Computed values

When unstrained NbPd3 (I4/mmm) is measured, the volume is 15.01 Å³/atom (diffraction). When D022 NbPd3 (-1.2% biaxial strain in the (001) plane) is calculated with SCAN, the mean atomic volume is 14.9 A^3/atom.

When C6H10Cl4N4Sn (space group P-1, triclinic) (at 4 GPa) is calculated with r2SCAN+D3(BJ)-ATM, the mean atomic volume is 11.1 A^3/atom.

When Y5SiS4 (space group I4/m, tetragonal) is calculated with BLYP, the mean atomic volume is 23.1 A^3/atom.

When VMoIr10 (space group Imm2) is calculated with r2SCAN, the mean atomic volume is 14.2 A^3/atom.

When Sr2ZrIrO6 (space group C2/m, monoclinic) (at 2 GPa) is calculated with PBEsol, the mean atomic volume is 12.7 A^3/atom.

We ran r2SCAN on Fe13Ga3 (space group Amm2, orthorhombic) (at 5 GPa) and found that its mean atomic volume is 11.7 A^3/atom.

We ran PBEsol on CGeSi3 (space group C2/m, monoclinic) and found that its mean atomic volume is 16.2 A^3/atom.

When Hf2CrMn (space group Fm-3m) is calculated with PBEsol, the mean atomic volume is 15.8 A^3/atom.

When LaHfSbO6 (space group P312) (-0.5% biaxial strain in the (11-20) plane) is calculated with r2SCAN, the mean atomic volume is 14.3 A^3/atom.

We ran r2SCAN+rVV10 on BiIn2FeO6 (space group R3, rhombohedral) (remark: not the ground state) and found that its mean atomic volume is 12.8 A^3/atom.

In experiments on SiC (24-layer polytype, R3m), the volume is 10.37 Å³/atom (diffraction). We ran r2SCAN on 4H-SiC (space group P63mc) and found that its mean atomic volume is 10.3 A^3/atom.

We ran r2SCAN on PbZn4S3Te2 (space group I4/mmm) and found that its mean atomic volume is 21.7 A^3/atom.